How well do first-principles methods describe C5H5AgClN5O4 (P-1)?

### Volume
| source | value | notes |
|---|---|---|
| r2SCAN+rVV10 | 10.44 Å³/atom | calculated |
| experiment | 10.72 Å³/atom | 113 K, diffraction |